DFT results

When alpha-GaCuO2 is calculated with a Pourbaix diagram (r2SCAN+rVV10, with tabulated energies of ions and oxides), the worst-case fractional loss of atoms except O and H by dissolution or volatilisation at pH 7 for potentials from −0.7 to 0.7 V is 0.0 %, the volume ratio of oxygen-containing solid products to the parent phase at its least stable potential between −0.7 and 0.7 V at pH 7 is 0.0 and the max. ΔG_pbx (pH 7, −0.7 to 0.7 V) is 0.48 eV/atom. When orthorhombic LaOSe (space group Cmce) is calculated with a Pourbaix diagram (r2SCAN+rVV10, with tabulated energies of ions and oxides), the worst-case fractional loss of atoms except O and H by dissolution or volatilisation at pH 7 for potentials from −0.7 to 0.7 V is 100 %, the volume ratio of oxygen-containing solid products to the parent phase at its least stable potential between −0.7 and 0.7 V at pH 7 is 0.0 and the max. ΔG_pbx (pH 7, −0.7 to 0.7 V) is 0.55 eV/atom.